BC20BrF14 (P-1): theory against experiment

Volume
- calculated, r2SCAN+D4: 12.76 Å³/atom
- calculated, r2SCAN+rVV10: 12.4 Å³/atom
- expt.: 13.07 Å³/atom (173 K, diffraction)